DFT-PBEsol run on Mg3Pb4S7 [R-3m], at 1.5 GPa finished: cell volume per atom = 22 Å3/atom
DFT-PBEsol run on cubic SrNbO3, +2% biaxial strain parallel to (001) finished: cell volume per atom = 13 Å3/atom; vs lab value: unstrained SrNbO3 (Pnma): volume 13.07 Å³/atom (diffraction)
DFT-HSE06 run on triclinic MgMn2NbO6 [P1] finished: cell volume per atom = 11 Å3/atom
DFT-HSE06 run on C40 CrSi2 [P6222], uniaxial strain ∥ [11-20]: +2% finished: cell volume per atom = 12 Å3/atom; vs lab value: unstrained CrSi2 (P6422): volume 12.02 Å³/atom (diffraction)
HSE06+D3(BJ) run on rhombohedral S [R-3m] finished: cell volume per atom = 20 Å3/atom; vs lab value: S (Fddd): volume 25.76 Å³/atom (298 K, diffraction)
DFT-PBEsol run on monoclinic Cs2HfF4Br2 [C2/m], +2% biaxial strain parallel to (001) finished: cell volume per atom = 28 Å3/atom
DFT-PBEsol run on ε-Fe2N-type W2C, uniaxial strain ∥ [0001]: -0.8% finished: cell volume per atom = 12 Å3/atom
DFT-r2SCAN run on tetragonal RaCrS2 [P4/nmm], antiferromagnetic order between adjacent (110) planes finished: cell volume per atom = 25 Å3/atom
DFT-r2SCAN run on rhombohedral In2Tl2Al3P7 [R3m] finished: cell volume per atom = 24 Å3/atom
DFT-PBEsol run on monoclinic ordered Cd0.75Zn0.25Te0.5Se0.5 [Cm], P1 chemical order, 50% hetero-pairs finished: cell volume per atom = 29 Å3/atom
DFT (LDA) run on cubic GeTe, at 2 GPa finished: cell volume per atom = 25 Å3/atom; vs lab value: GeTe (Fm-3m) at ambient pressure: volume 27.16 Å³/atom (diffraction)
DFT-HSE06 run on orthorhombic K2LiSb [Cmcm] finished: cell volume per atom = 36 Å3/atom
rVV10 run on monoclinic C6H9BrN2Se2 [C2/c] finished: cell volume per atom = 12 Å3/atom
PET-MAD-S 1.6+D3(BJ) (machine-learned potential) run on monoclinic CCl3F3Sn [C2/m] finished: cell volume per atom = 23 Å3/atom
rev-vdW-DF2 run on monoclinic AsTe2 [C2/m], uniaxial strain ∥ [100]: -2% finished: cell volume per atom = 31 Å3/atom
DFT-r2SCAN run on monoclinic V2SnO6 [C2/c] finished: cell volume per atom = 11 Å3/atom
GFN1-xTB (tight binding) run on Bi3SbSe2Te4 [Pm], +2% biaxial strain in the (010) plane finished: cell volume per atom = 29 Å3/atom
rVV10 run on monoclinic C28H10F8Se4 [P21/c] finished: cell volume per atom = 12 Å3/atom
DFT-PBEsol run on rhombohedral Ba2BiCl [R-3m] finished: cell volume per atom = 39 Å3/atom
DFT-r2SCAN run on Y2Pt2In [Immm] finished: cell volume per atom = 22 Å3/atom
DFT (LDA) run on orthorhombic MnCu2B4 [Immm] finished: cell volume per atom = 8 Å3/atom
PET-OMat-S (machine-learned potential) run on Sr2Cr2O5 [Pmmm] finished: cell volume per atom = 13 Å3/atom
MACE-MPA-0+D3(BJ) (machine-learned potential) run on Mg3Cd2ZnS6 [P3m1] finished: cell volume per atom = 23 Å3/atom
DFT-PBEsol run on orthorhombic Li5NBr2 [Immm], +3% biaxial strain parallel to (001) finished: cell volume per atom = 18 Å3/atom